Computed values

When mcconnellite (cuprous chromite) is calculated with PBE, the orientation-averaged shear modulus G is 52.2 GPa, the polycrystalline elastic modulus E is 140 GPa, the Poisson coefficient ν in the isotropic approximation is 0.344, the elastic tensor component C11 is 194 GPa, the elastic tensor component C12 is 71.9 GPa and the elastic tensor component C13 is 135 GPa. Experimentally, CuCrO2 (R-3m) has a C11 of 242 GPa (experimental value quoted from Aktas et al.).

We ran r2SCANh on monoclinic KCu3S2 in #12 and found that its calculated smallest valence-to-conduction band separation at the same k-point is 1.51 eV. As measured, it has a band gap of 1.46 eV (powder, UV-vis absorption).